Computed values

According to DFT-r2SCAN, Hf3Zr2Ge3 (Cmcm) has a net moment of 0.00 μB per atom. At the DFT-PBEsol level, AgPd3O4 (Pm-3n) shows a net moment of 0.00 μB per atom. According to DFT-HSE06, LuHfO2N (P3m1) has a net moment of 0.00 μB per atom. At the DFT-r2SCAN level, CeCo2As2 (I4/mmm) (remark: the magnetic order is undecided) shows a net moment of 0.29 μB per atom. Measurements on CeCo2As2 (I4/mmm) find a saturation moment per atom of 0.2 μB (single crystal, 2 K, magnetization against field). According to DFT-r2SCAN, Fe3O2(SO4)2 (P-1) has a net moment of 0.27 μB per atom. At the DFT-PBE level, Ni5Ta2S10 (P2/m) shows a net moment of 0.00 μB per atom. According to HSE06+D3, ZnAsO2Br (P1) has a net moment of 0.00 μB per atom. At the DFT-r2SCAN level, ScAl3CO4 (R3m) shows a net moment of 0.00 μB per atom.